{"formula": "anatase (TiO2)", "case": "+3% (110) biaxial strain", "xc": "PET-MAD-S 1.6 (machine-learned potential)", "cell volume per atom [A^3/atom]": 11.6, "observed": "unstrained TiO2 (I41/amd): volume 11.36 Å³/atom (diffraction)"}
{"formula": "alpha-MoB2", "sg": "P6/mmm", "case": "at 20 GPa", "xc": "DFT-LDA", "cell volume per atom [A^3/atom]": 8.0, "observed": "MoB2 (P6/mmm) at ambient pressure: volume 8.14 Å³/atom (diffraction)"}
{"formula": "cubic KTaO3", "case": "-3.6% (001) biaxial strain", "xc": "PET-OMAD-S (machine-learned potential)", "cell volume per atom [A^3/atom]": 11.9, "observed": "unstrained KTaO3 (Pm-3m): volume 12.69 Å³/atom (298 K, diffraction)"}
{"formula": "GaBAs2", "sg": "P-4m2", "case": "uniaxial strain ε = -1.2% along [110]", "xc": "SCAN", "cell volume per atom [A^3/atom]": 17.7}
{"formula": "Mg2Ag2BiSb", "sg": "P-4m2", "xc": "GGA-PBEsol", "cell volume per atom [A^3/atom]": 23.4}
{"formula": "LiBSiO4", "sg": "I-4", "case": "at 5 GPa", "xc": "GGA-PBEsol", "cell volume per atom [A^3/atom]": 9.1, "observed": "LiBSiO4 (I-4) at ambient pressure: volume 9.29 Å³/atom (diffraction)"}
{"formula": "HgF2 (mercury fluoride)", "sg": "Fm-3m", "xc": "GGA-PBEsol", "cell volume per atom [A^3/atom]": 14.2, "observed": "volume 14.17 Å³/atom (diffraction)"}
{"formula": "HfNiSn half-Heusler", "xc": "DFT-LDA", "cell volume per atom [A^3/atom]": 17.9, "observed": "volume 18.76 Å³/atom (diffraction)"}
{"formula": "TiAu2Al", "sg": "Fm-3m", "xc": "EAM (force field)", "cell volume per atom [A^3/atom]": 17.9}
{"formula": "ScAuGe (scandium gold germanide)", "sg": "F-43m", "xc": "GGA-PBEsol", "cell volume per atom [A^3/atom]": 19.8, "observed": "ScAuGe (P63mc): volume 18.34 Å³/atom (diffraction)"}
{"formula": "intermetallic RuIr", "sg": "P4/mmm", "xc": "GGA-PBE", "cell volume per atom [A^3/atom]": 14.1}
{"formula": "In2BAs2Sb", "sg": "I-4m2", "xc": "GGA-PBEsol", "cell volume per atom [A^3/atom]": 24.5}
{"formula": "PbTiO3 (lead titanium oxide)", "sg": "P4mm", "case": "+3% (001) biaxial strain", "xc": "PET-OMAD-S (machine-learned potential)", "cell volume per atom [A^3/atom]": 12.6, "observed": "unstrained PbTiO3 (P4mm): volume 12.62 Å³/atom (298 K, diffraction)"}
{"formula": "antifluorite Mg2Si", "xc": "PET-OMAD-S (machine-learned potential)", "cell volume per atom [A^3/atom]": 21.1, "observed": "volume 21.34 Å³/atom (diffraction)"}
{"formula": "gamma-MoC", "sg": "P-6m2", "xc": "CHGNet 0.3.0 (machine-learned potential)", "cell volume per atom [A^3/atom]": 10.5}
{"formula": "HfPtSi (hafnium platinum silicide)", "sg": "F-43m", "case": "-0.75% (111) biaxial strain", "xc": "SevenNet-l3i5 (machine-learned potential)", "cell volume per atom [A^3/atom]": 18.8, "observed": "unstrained HfPtSi (Pnma): volume 15.91 Å³/atom (diffraction)"}